Simulation summary

TiOs2Pb (Fm-3m) by PBEsol → volume per atom 16.0 Å^3/atom
FeSi2 (P4/mmm) by LDA → volume per atom 11.9 Å^3/atom [measured: volume = 12.88 Å³/atom (diffraction)]
Br5 Cs1 Mg1 Rb2 (Immm), -0.75% (100) biaxial strain by PET-MAD-S 1.6+D3(BJ) (machine-learned potential) → volume per atom 35.9 Å^3/atom
LaRhP (I41md), -2.4% uniaxial strain along [110] by r2SCAN+rVV10 → volume per atom 20.2 Å^3/atom
Mo5 Ti1 (Cmmm) by HSE06 → volume per atom 15.4 Å^3/atom
Si3 Sn2 (Imm2), at p = 1.5 GPa by HSE06 → volume per atom 25.0 Å^3/atom
rhombohedral Bi (R-3m), +3% uniaxial strain along [1-100] by r2SCAN+rVV10 → volume per atom 35.5 Å^3/atom [measured: unstrained Bi (R-3m): volume = 35.39 Å³/atom (diffraction)]
N2 Sr1 Zr1 (R-3m), +3.6% (0001) biaxial strain by PBEsol → volume per atom 15.0 Å^3/atom
wurtz-stannite copper zinc silicon sulfide, +1.5% (001) biaxial strain by PBEsol → volume per atom 17.9 Å^3/atom [measured: unstrained Cu2ZnSiS4 (Pmn21): volume = 18.26 Å³/atom (296 K, diffraction)]
Ge2 La1 Ni1 Si1 (I4mm) by r2SCAN+rVV10 → volume per atom 18.0 Å^3/atom
F1 Ga1 Mo1 O4 (P4/nmm), at p = 8 GPa by r2SCAN → volume per atom 12.2 Å^3/atom
InGaAl6N8 (P3m1) by r2SCAN → volume per atom 11.1 Å^3/atom
C1 Mo2 N2 Nb2 (Imm2) by PET-MAD-S 1.6 (machine-learned potential) → volume per atom 11.6 Å^3/atom
AlSiO3 (P-31m) by PBEsol+D3(BJ) → volume per atom 10.6 Å^3/atom
K3Cu3As2 (R-3m) by PBEsol+D3 → volume per atom 22.9 Å^3/atom
Ag1 C1 N1 O1 (P2_1/m), -4.5% [100] uniaxial strain by rVV10 → volume per atom 14.7 Å^3/atom [measured: unstrained Ag1 C1 N1 O1 (P21/m): volume = 14.89 Å³/atom (diffraction)]